| compound | space group | system | expt. | theory | remark | computed band gap [eV] |
|---|---|---|---|---|---|---|
| MgSiN2 | P3m1 | - | MgSiN2 (Pna21): band gap = 5.6 eV (X-ray emission and absorption) | PBE+D3(BJ) | - | 1.6 |
| In2GaP2As | I-4m2 | - | - | r2SCAN | - | 0.8 |
| tetragonal SrZrO3 | I4/mcm | uniaxial ε_[001] = +1.6%, ε⊥ = 0 | - | HSE06@PBE | - | 5.5 |
| Cs2MnTe2 | Ibam | - | - | LDA | - | 1.2 |
| GaAlN2 | P3m1 | ε_biax = +1.5% in the (10-10) plane, all other strains zero | - | HSE06@PBE | - | 3.6 |
| rock-salt KI | - | - | band gap = 6.2 eV (rocksalt) | HSE06@PBE | - | 4.7 |
| ScSnSe2I | I-4m2 | uniaxial ε_[001] = +3%, ε⊥ = 0 | - | PBEsol | - | 0.7 |
| TaSbO5 | I4mm | - | - | HSE06@PBE | - | 3.7 |
| Zn6S5Se | P-4m2 | - | - | PBE | - | 2.0 |
| ZrGeSi4N8 | R3m | - | - | HSE06@PBE | - | 2.6 |
| HfSi3O8 | Fmm2 | at 6 GPa | - | HSE06@PBE | - | 6.6 |
| HgZnSn2O6 | R3 | - | - | PBE | - | 0.6 |
| Hf5S7Se3 | P3m1 | - | - | BLYP | doubtful: the gap is so narrow that the bands may be crossed or inverted | 0.1 |
| TiSiO4 | P-3m1 | in the HfSiO4 lattice | - | RPBE | - | 2.4 |
| RbAgO | I4/mmm | -0.5% isotropic strain within the (100) plane | - | PBE0@PBE | - | 3.7 |
| Pb3GeO4 | Cm | - | - | rev-vdW-DF2 | - | 1.5 |
| Ca3NSb | Pm-3m | - | - | LDA | - | 0.3 |
| CuGa5Se8 | P-42m | -1.2% uniaxial strain along [110] | - | PBEsol | - | 0.4 |
| Sn3SiO8 | Immm | - | - | HSE06@PBE | - | 3.3 |
| TaNb3P4 | C2 | - | - | PBEsol | - | 0.0 |
| ZrSi5N8 | I-4 | ε_biax = +1.5% in the (001) plane, all other strains zero | - | LDA | - | 3.2 |
| CdSiMoO6 | P312 | +2.4% uniaxial strain along [1-100] | - | TPSS | - | 1.8 |
| Mo3ReS8 | Pmm2 | -1.5% isotropic strain within the (010) plane | - | GFN1-xTB (tight binding) | doubtful: it relaxed to a cell whose proportions differ from the given one's by over 8% | 0.0 |
| Ag2CO3 | P21/m | -1.6% uniaxial strain along [010] | unstrained Ag2CO3 (monoclinic, P21/m): band gap = 2.5 eV | GW (G0W0 from PBE) | - | 1.8 |
| beta-Si3N4 | P6_3/m | uniaxially strained by -1.5% along [0001] | unstrained Si3N4 (amorphous): band gap = 5.0 eV (298 K) | PBE+D3 | - | 4.4 |
| KAuTe5 | Ibam | - | - | HSE06@PBE | - | 0.9 |
| LiLa4AuO8 | Cmmm | +4.5% uniaxial strain along [001] | - | HSE06@PBE | - | 3.3 |
| Li2NbAsO6 | R3 | - | - | WC | - | 2.9 |
| LiZrNbCo | Pmm2 | - | - | r2SCAN | - | 0.0 |
| NaKNbSe2 | P3m1 | - | - | PBE | - | 0.0 |
| Pt3Zn3Sn2 | Pmm2 | - | - | SCAN | - | 0.0 |
| BiRuO3 | R3c | - | - | PBE | - | 0.0 |